Be3Mn (space group Pm-3m), (111) surface, 9.3 Å film
functional: DFT-PBEsol
workfunction: 5.32 eV

AlGaCl6 (space group C2)
functional: PBE+D3(BJ)
remark: doubtful
me*: 1.02 m0

Cu3Se2 (space group P-421m), (100) surface, 12.5 Å film
functional: vdW-DF2
DOS within ~0.2 eV of EF: 0.692 states/eV per atom

Ga3P2As (space group P3m1), (11-20) surface, 5.8 Å film
functional: HSE06@PBE
E_vac − E_VBM: 5.67 eV

ZnMgO2 (space group P3m1), neutral O vacancy (V_O) (next to 1 Mg and 3 Zn), pure-element reservoirs, 36-atom supercell
functional: MACE-MPA-0 (machine-learned potential)
formation energy E_f: 4.69 eV

CdCoAs (space group P4/nmm)
functional: MACE-MPA-0 (machine-learned potential)
E_form: -0.08 eV per atom

NbMnSi2 (space group P21)
functional: DFT-PBEsol
closest atom–atom distance: 2.286 angstrom

NiPt3Fe2(001) surface (space group P2/m), thickness t = 19.8 Å
functional: RPBE
workfunction: 4.95 eV

PdCoFe (space group I4mm)
functional: DFT-PBEsol
incompressibility: 185 GPa

VTiO4(100) surface (space group P-421m), thickness t = 9.2 Å
functional: DFT-PBE
maximum local spin moment: 1.406 μ_B

Al2NiCo(001) surface (space group P21), thickness t = 18.3 Å
functional: vdW-DF2
DOS within ~0.2 eV of EF: 0.693 states/eV per atom

YLaO3 (space group P3m1), neutral Y vacancy (V_Y), pure-element reservoirs, 30-atom supercell
functional: DFT-PBEsol
formation energy E_f: 13.27 eV

Ga4PAs2Sb(010) surface (space group Cm), thickness t = 4.1 Å
functional: PET-OMAD-S (machine-learned potential)
surface energy per unit area: 0.54 J m-2

alpha-GeSe (space group Pnma), sheet, 1 layer
functional: HSE06@PBE
calculated Eg^dir: 1.750 eV
observed: GeSe (Pnma): smallest direct gap = 1.52 eV (nanostructure, 4 layers, diffuse reflectance)

In2Ni3Sb2 (space group C2/m)
functional: PET-OMat-S (machine-learned potential)
Voigt–Reuss–Hill shear modulus: 40.66 GPa
Young's modulus (Voigt–Reuss–Hill average): 106.3 GPa
ν_VRH: 0.307
isotropic aggregate VP: 4.159 km/s
polycrystalline shear wave velocity: 2.194 km/s
elastic-constant Debye temperature TD: 277.4 K

w-BN
functional: DFT-PBEsol
calculated bandgap energy: 4.95 eV
observed: BN (phase not stated): band gap = 6.4 eV (300 K, indirect)

GaInS2(100) surface (space group Pmn21), thickness t = 3.8 Å
functional: DFT-PBE
remark: doubtful: it includes the strain energy of another functional's geometry
surface energy per unit area: 0.14 J m-2

wurtzite AlP (space group P63mc)
functional: HSE06@PBE
calculated bandgap energy: 2.69 eV
observed: AlP (F-43m): band gap = 2.45 eV (300 K, indirect)

MgZnTe2 (space group R3m), (11-20) surface, 8.8 Å film
functional: r2SCAN+D4
calculated Eg^dir: 2.670 eV

ZrSi4GeN8 (space group I-4)
functional: HSE06@PBE
calculated width of the largest electronic gap close to EF: 3.819 eV
calculated occupied-unoccupied gap: 3.819 eV

chalcopyrite GaCuSe2(110) surface (space group I-42d), thickness t = 5.9 Å
functional: WC
surface energy per unit area: 0.43 J m-2

BiScO2Se (space group Cmcm)
functional: rev-vdW-DF2
hole effective mass (harmonic mean over directions): 0.476 m0

Pb2SSe (space group P4mm), (110) surface, 18.4 Å film
functional: DFT-PBE
E_vac − E_VBM: 4.52 eV

rock-salt ZrC (space group Fm-3m), (001) surface, 9.3 Å film
functional: DFT-r2SCAN
workfunction: 3.88 eV
observed: ZrC (Fm-3m): work function = 3.5 eV